CaHPO4·2H2O (Cc): calculated and measured properties

Shear modulus. Measurements give 24 GPa (powder, isotropic compact, extrapolated from high pressure to full density, ultrasonic wave propagation). Calculations give 22.8 GPa with r²SCAN+rVV10.

Volume. Experiment gives 9.47 Å³/atom (300 K, diffraction) and 9.34 Å³/atom (50 K, diffraction). Calculations give 9.14 Å³/atom with r²SCAN+rVV10.

Formation energy. Experiment gives -2403.6 kJ/mol for CaHPO4(H2O)2, or -1.9163 eV/atom (formation enthalpy, single crystal, 298 K). Calculations give -1.915 eV/atom with r²SCAN+rVV10.

Bulk modulus. Experiment gives 55 GPa (ultrasonic). Calculations give 56.2 GPa with r²SCAN+rVV10.

Young's modulus. In the lab it is 63.3 GPa (powder, isotropic compact, extrapolated from high pressure to full density, ultrasonic wave propagation). Calculations give 60.2 GPa with r²SCAN+rVV10.

Poisson's ratio. In the lab it is 0.31 (powder, isotropic compact, extrapolated from high pressure to full density, ultrasonic wave propagation). Calculations give 0.32 with r²SCAN+rVV10.